First-principles data

Formula	Space group	System	experimental value	Functional	Remark	Result
Pt<sub>4</sub>AuCu<sub>5</sub> intermetallic	P4/mmm, no. 123	-	-	DFT-PBEsol	-	theoretical band gap 0.00 eV
B2Al3AsSb4	Cm	-	-	DFT-r2SCAN	-	formation energy 0.09 eV/atom
RhCuZn<sub>4</sub> intermetallic	C2/m, no. 12	-	-	DFT-PBEsol	-	volume 13.0 Å³/atom
brookite (titanium dioxide)	-	uniaxial strain ε = -0.75% along [100]	unstrained TiO2 (Pbca): volume 10.72 Å³/atom (diffraction)	GFN1-xTB (tight binding)	-	volume 9.6 Å³/atom
C<sub>5</sub>N<sub>4</sub>	R3c, no. 161	-	-	optB88-vdW	-	volume 13.4 Å³/atom
WCo<sub>5</sub> intermetallic	P-62m, no. 189	-	-	DFT-PBEsol	-	density 12.16 g/cm³; mean distance to the nearest neighbour 2.453 Å; lattice constant a 4.351 Å; lattice constant c 3.984 Å; mean distance from the Co site to its 12 nearest neighbours 2.485 Å
chalcopyrite cadmium tin phosphide	I-42d, no. 122	(100)-plane biaxial strain: -2%	-	DFT-r2SCAN	-	hole mass (harmonic mean over directions) 0.159 m_e; energy relative to the unstrained cell 5.991 meV/atom; mean in-plane stress, positive in tension -1.843 GPa
strontium manganese antimonide (SrMnSb<sub>2</sub>)	P4/nmm, no. 129	-	-	HISS	-	net magnetic moment 0.00 μB/atom
Se<sub>2</sub>S	C2, no. 5	-	-	M06-SX	doubtful	mean electron effective mass 0.68 m_e
indium(I) iodide (InI)	Fm-3m, no. 225	-	-	DFT-HSE06	-	theoretical smallest direct gap 1.840 eV
copper manganese hafnium sulfide (Cu<sub>2</sub>MnHfS<sub>4</sub>)	I-42m, no. 121	(010)-plane biaxial strain: -1%	-	DFT-PBEsol	-	net magnetic moment 0.00 μB/atom
ordered Hf<sub>0.5</sub>Ti<sub>2.5</sub>GaO	Amm2, no. 38	-	-	MACE-MPA-0 (machine-learned potential)	-	volume 14.1 Å³/atom
Rn	Im-3m, no. 229	-	-	PET-MAD-S 1.6+D3(BJ) (machine-learned potential)	-	volume 69.5 Å³/atom
zirconium titanium molybdenum oxide (ZrTiMoO<sub>6</sub>)	Cm, no. 8	-	-	DFT-PBEsol	-	net magnetic moment 0.21 μB/atom
TiRhAgSn intermetallic	F-43m, no. 216	-	-	DFT-PBEsol	-	volume 16.4 Å³/atom
ordered Zr<sub>0.5</sub>Ti<sub>0.5</sub>Co	P4/mmm, no. 123	P4/mmm chemical order, 67% hetero-pairs	-	EAM (force field)	-	bulk modulus 134 GPa
yttrium cobalt carbide (YCoC)	P4<sub>2</sub>/mmc, no. 131	-	-	DFT-PBEsol	-	density of states within about 0.2 eV of the Fermi level 0.741 states/eV per atom; spin polarisation near the Fermi level -29.48 %; shear modulus (Hill average) 63.28 GPa; Young's modulus (Hill average) 166.6 GPa; elastic constant C11 372.1 GPa; elastic constant C12 50.69 GPa
ordered Mg<sub>0.5</sub>Cd<sub>0.5</sub>TlF<sub>3</sub>	P4/mmm, no. 123	pressure: 3 GPa	-	DFT (LDA)	-	mean electron effective mass 0.47 m_e
Mg2ScPd3	P4/mmm	-	-	DFT-PBEsol	without LO-TO splitting	highest zone-center phonon frequency 305 cm-1
PbZnSSe	P2/m	-	-	PET-OMAD-S (machine-learned potential)	-	volume 22.6 Å³/atom
Rh4CoPtAl6	P4/mmm	-	-	DFT (LDA)	-	density of states within about 0.4 eV of the Fermi level 0.340 states/eV per atom; largest spin moment on one atom 0.000 μB
ordered SrZr<sub>0.5</sub>Ti<sub>0.5</sub>O<sub>3</sub>	C2/m, no. 12	-	-	SevenNet-0 (machine-learned potential)	-	formation energy -3.22 eV/atom
AgZrNO	P4/mmm, no. 123	pressure: 2.5 GPa	-	r²SCAN-L	-	density of states within about 0.2 eV of the Fermi level 0.239 states/eV per atom; mean Fermi velocity 5.874 10⁵ m/s
TaNb<sub>2</sub>W<sub>5</sub> intermetallic	Cmmm, no. 65	-	-	PET-MAD-S 1.6 (machine-learned potential)	-	bulk modulus 188 GPa
niobium gallium carbide (Nb<sub>4</sub>GaC<sub>2</sub>)	R-3m, no. 166	uniaxial strain ε = +2% along [11-20]	-	DFT-HSE06	-	density of states within about 0.2 eV of the Fermi level 0.337 states/eV per atom
sodium strontium iron nitride (NaSr<sub>2</sub>Fe<sub>2</sub>N<sub>3</sub>)	C2/c, no. 15	uniaxial [100] strain of -4.5%, laterally clamped	-	DFT-r2SCAN	-	hole mass (harmonic mean over directions) 1.237 m_e; largest spin moment on one atom 2.636 μB; energy relative to the unstrained cell 10.30 meV/atom; uniaxial stress, positive in tension -4.449 GPa
FePtF6	R-3	-	-	DFT-PBEsol	-	volume 12.9 Å³/atom
ordered GaP<sub>0.25</sub>As<sub>0.25</sub>Sb<sub>0.5</sub>	Amm2, no. 38	pressure: 1 GPa	-	DFT-HSE06	-	volume 24.7 Å³/atom
1T-vanadium disulfide	-	-	-	rev-vdW-DF2	-	volume 16.7 Å³/atom
V<sub>2</sub>W<sub>2</sub>Mo<sub>3</sub> intermetallic	C2/m, no. 12	(001)-plane biaxial strain: -1.5%	-	PET-OMAD-S (machine-learned potential)	-	volume 14.5 Å³/atom
ZnN6	C2	-	-	DFT-PBEsol	-	onset of strong absorption (10 per μm) 3.872 eV; reflectance at 589 nm 13.01 %; refractive index at 589 nm 2.129; extinction coefficient at 589 nm 0.000; refractive index at 193 nm 0.730; extinction coefficient at 193 nm 1.750
niobium titanium phosphide (NbTi<sub>3</sub>P<sub>2</sub>)	I4mm, no. 107	-	-	PET-OMat-S (machine-learned potential)	-	volume 15.0 Å³/atom